- ordered Al₀.₅Ga₀.₅As [No. 8]: PET-MAD-S 1.6 (machine-learned potential) mean atomic volume 23 Å³/atom
- TaNbC2 [R-3m]: DFT-PBEsol mean atomic volume 11 Å³/atom
- IrSbS [No. 31]: revPBE mean atomic volume 20 Å³/atom; vs experimental value: IrSbS (Pca21): volume = 18.23 Å³/atom (diffraction)
- Zr₂MoW₃N₆ [No. 8]: DFT-PBEsol mean atomic volume 11 Å³/atom
- CdMnS2 [R3m]: DFT-PBE (remark: not the ground state) mean atomic volume 24 Å³/atom
- Cd₄HfSnO₈ [No. 10]: MACE-MPA-0 (machine-learned potential) mean atomic volume 13 Å³/atom
- LiNbO3-type ZnGeO3 [R3c]: DFT-PBE mean atomic volume 10 Å³/atom
- In₂GaAlO₆ [No. 8]: SevenNet-0 (machine-learned potential) mean atomic volume 12 Å³/atom
- Ni₃Si [No. 221]: DFT-PBE mean atomic volume 11 Å³/atom
- epsilon-Cu3Sn [Pmmn]: PET-OMAD-S (machine-learned potential) mean atomic volume 14 Å³/atom; vs experimental value: volume = 14.05 Å³/atom (diffraction)
- La2CuO4 [Fmmm]: DFT-PBEsol mean atomic volume 14 Å³/atom; vs experimental value: volume = 13.65 Å³/atom (diffraction)
- In₃GaAs₂Sb₂ [No. 156]: DFT-PBE mean atomic volume 31 Å³/atom
- NiIn3 [C2/m]: DFT-PBE mean atomic volume 22 Å³/atom
- WSn₂ [No. 180]: DFT (LDA) mean atomic volume 19 Å³/atom
- Hf3TiC4 [R-3m]: SevenNet-l3i5 (machine-learned potential) mean atomic volume 12 Å³/atom
- MoTeSe [No. 12]: DFT (LDA) mean atomic volume 22 Å³/atom
- Hf₃ZrPt₄Ge₄ [No. 215]: PET-OMat-S (machine-learned potential) mean atomic volume 20 Å³/atom
- Fe₃ZnC [No. 221]: DFT-PBE mean atomic volume 11 Å³/atom
- Rh₂CdPb₃ [No. 42]: MACE-MPA-0 (machine-learned potential) mean atomic volume 22 Å³/atom
- ordered AlP₀.₅As₀.₅ [No. 8]: DFT-r2SCAN mean atomic volume 22 Å³/atom
- AlInGa4Se3S3 [Cm]: PET-OMat-S+D3(BJ) (machine-learned potential) mean atomic volume 24 Å³/atom
- Hg2TeS [P-4m2]: PBEsol+D3 mean atomic volume 29 Å³/atom
- ordered Hf₀.₂₅Ti₀.₇₅O₂ [No. 71]: CHGNet 0.3.0 (machine-learned potential) mean atomic volume 11 Å³/atom
- PtAu [No. 123]: DFT-PBE mean atomic volume 17 Å³/atom